Simulation summary

cubic SrTiO₃ (space group Pm3̄m) (+2% [001] uniaxial strain) was studied in vdW-DF, where its lowest optical phonon at the zone centre (negative if imaginary) equals -233.8 cm⁻¹.

Experimentally, SiO2 (P42/mnm) has an optical gap of 8.75 eV (single crystal, 290 K, optical absorption threshold). Within DFT-PBEsol, SiO₂ (space group P6₂22) is found to have a computed smallest direct gap of 5.718 eV.

Within PET-OMat-S (machine-learned potential), Hg₄S₂SeTe (space group P1) (ordered P1 structure with 50% unlike-atom pairs) is found to have a volume of 30.3 Å³/atom.

LiRuN (space group P63mc) was studied in SevenNet-0 (machine-learned potential), where its elastic constant C44 equals 4.66 GPa, its Poisson's ratio (Hill average) equals 0.376, its longitudinal speed of sound in a polycrystal equals 3.435 km/s, its transverse speed of sound in a polycrystal equals 1.532 km/s and its elastic Debye temperature equals 220.2 K.

Within PET-OMat-S (machine-learned potential), Sc₂InGaN₄ (space group P3m1) (ordered P3m1 structure with 30% unlike-atom pairs) is found to have an energy relative to the P3m1 order with 40% unlike pairs of -1.720 meV/atom.

Within DFT-PBEsol, FeRu (space group Pm3̄m) is found to have a lattice constant a of 2.921 Å, a density of 10.45 g/cm³, a mean distance to the nearest neighbour of 2.530 Å, a shortest distance from Ru to its first shell of neighbours of 2.530 Å and a longest distance from Ru to its first shell of neighbours of 2.530 Å.

Within DFT (LDA), NbSiC₂ (space group P3m1) is found to have a density of states within about 0.2 eV of the Fermi level of 0.259 states/eV per atom.

PbHgTe₂ (space group R3m) was studied in r²SCAN+D3(BJ), where its computed band gap equals 0.59 eV.

Al₃B₃N₅P (space group P3m1) was studied in DFT-HSE06 (remark: doubtful: the cell's symmetry or starting geometry may have kept it from a lower structure), where its computed smallest direct gap equals 1.624 eV.

SnSiO₄ (space group Pnc2) was studied in DFT-PBE, where its volume equals 10.3 Å³/atom.

TiRuSi₂ (space group Pmn2₁) was studied in DFT-PBEsol, where its formation energy equals -0.67 eV/atom.

A two-dimensional structure of In₃Al₂GaSe₆ (+2.25% uniaxial strain along the shortest lattice vector, other dimensions fixed) was studied in DFT-PBE, where its energy relative to the unstrained cell equals 2.852 meV/atom and its uniaxial stress, positive in tension equals 1.229 N/m.

GaAl3N4 (space group P3m1) was studied in PET-MAD-S 1.6 (machine-learned potential), where its volume equals 10.7 Å³/atom.

Within DFT-PBEsol, SrCu₂As₂ (space group I4/mmm) (with the lattice vectors of SrPd₂As₂) is found to have a density of states within about 0.2 eV of the Fermi level of 0.306 states/eV per atom, a Drude plasma energy (mean over directions) of 2.942 eV, a Drude plasma energy (in the basal plane) of 3.003 eV, a Drude plasma energy (along c) of 2.816 eV, a resistivity times mean free path, ρλ (mean over directions) of 28.08 10⁻¹⁶ Ω m² and a resistivity times mean free path, ρλ (in the basal plane) of 27.49 10⁻¹⁶ Ω m².

Within PBE+U, Mn₄Sb₂Sn₂O₁₃ (space group P1) is found to have a formation energy of -1.93 eV/atom.

Within DFT-PBE, MoRe (space group Pm-3m) is found to have a bulk modulus of 307 GPa.